α-Nb2C (space group Pnma)
functional: DFT-PBEsol
a-axis lattice constant: 10.85 Å
lattice constant b: 3.068 Å
c: 4.942 Å
density ρ: 7.986 g/cm^3
average nearest-neighbor distance: 2.163 Å
minimum first-shell distance around C: 2.163 Å
lab value: Nb2C (hexagonal): density = 7.8 g/cm³ (298 K)

Cu2NiSn (space group Pm)
functional: DFT-PBE
cell volume per atom: 14 Å³ per atom
lab value: Cu2NiSn (Fm-3m): volume = 13.26 Å³/atom (diffraction)

trigonal SnSi4C5 (space group P3m1)
functional: DFT-PBE
a-axis lattice constant: 3.193 Å
c: 13.14 Å
density ρ: 4.166 g/cm^3
average nearest-neighbor distance: 1.909 Å
minimum first-shell distance around Sn: 2.067 Å
largest Sn–ligand distance in the first coordination shell: 2.213 Å

LiCaAlF6 (space group P-31c), +1% biaxial strain in the (0001) plane
functional: DFT-PBE
strain energy: 0.465 meV per atom
direction-averaged in-plane stress σ_ip (positive for tension): 1.047 GPa